Calculated properties

According to DFT (PBE), MnPS3 in C2/m (+2.4% biaxial strain in the (001) plane) has a largest local spin magnetic moment μ_spin of 4.125 μ_B. Measurements on unstrained MnPS3 (monoclinic layered, antiferromagnetic, C2/m) find an ordered moment of 4.43 μB (for Mn, neutron powder diffraction). According to PBEsol+U, Li2MnO2 in P-3m1 has a largest local spin magnetic moment μ_spin of 4.657 μ_B. At the DFT (PBEsol) level, BaMnO3 in P63mc (+1.5% (0001) biaxial strain, out-of-plane dimension fixed) shows a largest local spin magnetic moment μ_spin of 2.697 μ_B, an E(ε) − E(0) of 3.051 meV per atom and an average in-plane stress (σ_xx + σ_yy)/2 (tensile > 0) of 2.742 GPa. Measurements on unstrained BaMnO3 (P63/mmc) find an ordered moment of 1.31 μB (for Mn, 1.7 K, neutron powder diffraction). According to DFT (PBE), LaFeSc2O6 in I-42m (remark: not the ground state) has a largest local spin magnetic moment μ_spin of 4.111 μ_B. At the DFT (PBE) level, MnSnTi2O6 in R3 shows a largest local spin magnetic moment μ_spin of 4.290 μ_B. At the r2SCAN meta-GGA level, Na2Mn5Si4O14 in P1 shows a largest local spin magnetic moment μ_spin of 4.550 μ_B. According to DFT (PBEsol), MnFePt2 in P4/mmm (in the MnFeNi2 lattice) has a largest local spin magnetic moment μ_spin of 2.011 μ_B. At the PBE+U level, CrVO3F2 in Cmcm shows a largest local spin magnetic moment μ_spin of 2.910 μ_B. According to DFT (PBE), FeNbO4 in Cmmm (+2% biaxial strain in the (001) plane) (remark: not the ground state) has a largest local spin magnetic moment μ_spin of 3.924 μ_B. According to TPSS, LiNbO3-type MnTiO3 (under 4 GPa) has a largest local spin magnetic moment μ_spin of 3.975 μ_B. In the lab, MnTiO3 (R3c) at ambient pressure shows an ordered moment of 3.9 μB (for Mn, at 2 K, by neutron diffraction). According to HSE06 hybrid DFT, a two-dimensional structure of Ge2MoCrSe6 (remark: not the ground state) has a largest local spin magnetic moment μ_spin of 3.309 μ_B. According to WC, TiBiAl2O6 in R3 has a largest local spin magnetic moment μ_spin of 0.650 μ_B. At the DFT (PBE) level, a two-dimensional structure of CrCl3 shows a largest local spin magnetic moment μ_spin of 2.695 μ_B. According to revPBE, VTiNbO6 in Cm has a largest local spin magnetic moment μ_spin of 1.345 μ_B. According to HSE06 hybrid DFT, Cs4CrPtF12 in R-3m has a largest local spin magnetic moment μ_spin of 1.741 μ_B. At the HSE03 level, VAsBr in Cmmm (under 2 GPa) shows a largest local spin magnetic moment μ_spin of 2.128 μ_B.